Calculated properties

Formula & Space group & Case & Theory & Remark & Result & experimental value \\
\hline
monoclinic Ta8Nb3 & C2/m & - & CHGNet 0.3.0 (machine-learned potential) & - & cell volume per atom 18.4 Å³/atom & - \\
trigonal Cu2SnS3 (dicopper tin trisulfide) & P-3m1 & on the lattice of Cd2SnS3 & PET-MAD-S 1.6 (machine-learned potential) & - & c44 4.06 GPa; Poisson's ratio (Voigt–Reuss–Hill average) 0.231 & - \\
tetragonal Fe2NiAl3 & P4/mmm & - & r2SCAN & - & density 6.020 g cm⁻³; avg. NN distance rNN 2.454 angstrom; a-axis lattice constant 2.868 angstrom; c 8.428 angstrom; average distance from the Ni site to its 14 nearest neighbors 2.645 angstrom & - \\
tetragonal Ag2CuNTe4 & P-42c & - & PBEsol & - & cell volume per atom 24.5 Å³/atom & - \\
triclinic Pb2Cd2SnSe5 & P-1 & at 4 GPa & PET-MAD-S 1.6 (machine-learned potential) & - & cell volume per atom 24.7 Å³/atom & - \\
trigonal TiSnS2Se2 & P-3m1 & - & r2SCAN+D3(BJ) & - & enthalpy of formation -0.94 eV/atom & - \\
hexagonal InLiO2 & P6_3/mmc & - & HSE06 & - & calculated VBM–CBM gap 3.35 eV & InLiO2 (I41/amd): optical gap = 4.0 eV (from a Tauc plot, at an unstated temperature, by diffuse reflectance, on a powder) \\
rhombohedral SrAsH & R3m & +0.75% biaxial strain in the (0001) plane & PET-OMat-S+D3(BJ) (machine-learned potential) & - & energy relative to the unstrained structure 0.546 meV/atom; avg. in-plane stress (+ = tension) 0.507 GPa & - \\
monoclinic H8Ni3P2O12 & P2_1/c & - & r2SCAN+rVV10 & doubtful & orientationally averaged effective hole mass (harmonic average) 6.769 m0 & - \\
rhombohedral SrY4S5 & R-3m & on the lattice of SrY4Se5 & LDA & doubtful: the k-mesh, or the interpolation on it, may be too coarse & average DOS within approximately ±0.2 eV of the Fermi level 0.369 states/eV per atom & - \\
NbSn2S5Se & P3m1 & - & r2SCAN+rVV10 & - & cell volume per atom 22.3 Å³/atom & - \\
tetragonal CoPt & P4/nmm & - & PBEsol & - & c12 129.2 GPa; c13 198.2 GPa; c33 340.8 GPa; c44 134.1 GPa; largest local magnetic moment (spin contribution) 1.805 μ_B; orbital magnetic moment of the most magnetic element 0.055 μ_B & CoPt (CuAuI type, P4/mmm): ordered moment = 1.6 μB (for Co, ordered) \\